Computed values

r2SCAN meta-GGA predicts that SrBiO2Cl [Cmcm] has a shear modulus of 18.2 GPa, a Young's modulus of 48.2 GPa, a Poisson ratio of 0.32, a density of 6.03 g/cm³, a hydrostatic bulk modulus of 41.7 GPa and a universal anisotropy index of 4.9.
r2SCAN meta-GGA predicts that arsenopyrite-type FeAsSe has a shear modulus of 112 GPa, a Young's modulus of 263 GPa, a Poisson ratio of 0.18, a density of 7.40 g/cm³, a hydrostatic bulk modulus of 135 GPa and a universal anisotropy index of 0.27. Experiment gives it a density of 7.24 g/cm³ (arsenopyrite type, 298 K, X-ray density).
r2SCAN meta-GGA predicts that Y2Ir3Ge [#194] has a shear modulus of 80.2 GPa, a Young's modulus of 209 GPa, a Poisson ratio of 0.31, a density of 12.9 g/cm³, a hydrostatic bulk modulus of 180 GPa and a universal anisotropy index of 0.52.
r2SCAN+rVV10 predicts that Cd2P2Se6 (cadmium phosphorus triselenide) [#148] has a shear modulus of 16.4 GPa, a Young's modulus of 41.2 GPa, a Poisson ratio of 0.26, a density of 5.09 g/cm³, a hydrostatic bulk modulus of 23.3 GPa and a universal anisotropy index of 2.6. Experiment gives it a density of 5.2 g/cm³ (rhombohedral, calculated from X-ray cell).
r2SCAN+rVV10 gives CsCl-type thorium monotelluride a shear modulus of 57.4 GPa, a Young's modulus of 142 GPa, a Poisson ratio of 0.24, a density of 10.5 g/cm³, a hydrostatic bulk modulus of 90.7 GPa and a universal anisotropy index of 0.02. As measured, it has a density of 10.61 g/cm³ (CsCl type, X-ray density) and a bulk modulus of 102 GPa (high-pressure X-ray diffraction).
r2SCAN meta-GGA gives Sr3Zn2Al4 [#12] a shear modulus of 31.8 GPa, a Young's modulus of 76.1 GPa, a Poisson ratio of 0.20, a density of 3.59 g/cm³, a hydrostatic bulk modulus of 41.3 GPa and a universal anisotropy index of 0.42.
r2SCAN meta-GGA gives Y3AgGa2 [#164] a shear modulus of 32.2 GPa, a Young's modulus of 84.0 GPa, a Poisson ratio of 0.31, a density of 6.12 g/cm³, a hydrostatic bulk modulus of 71.9 GPa and a universal anisotropy index of 1.0.
r2SCAN meta-GGA gives LaNi2Si3 [I4/mmm] a shear modulus of 68.8 GPa, a Young's modulus of 174 GPa, a Poisson ratio of 0.26, a density of 5.77 g/cm³, a hydrostatic bulk modulus of 122 GPa and a universal anisotropy index of 0.38.